DFT results

When ordered Ga0.5Al0.5P0.75As0.25 (No. 38) is calculated with GFN1-xTB (tight binding), the volume per atom is 22.0 Å^3/atom. When cubic InN is calculated with DFT-PBE (remark: without LO-TO splitting), the highest phonon wavenumber at q = 0 (without LO–TO splitting) is 435 cm⁻¹. Experiment gives InN (F-43m) a highest zone-centre phonon of 457 cm⁻¹ (film, Raman scattering). We ran DFT-PBE on a 2D sheet of NbPtS4 (+4.8% in-plane biaxial strain) (remark: doubtful: the average over energy may be far from the value at the Fermi level itself, and can even change the other way) and found that its density of states within about 0.2 eV of the Fermi energy is 0.561 states/eV per atom. When rutile VO2 (P42/mnm) is calculated with AM05, the density of states within about 0.2 eV of the Fermi energy is 0.547 states/eV per atom, the spin polarization near the Fermi level is 83.21 % and the max. atomic spin moment ms is 0.802 μB.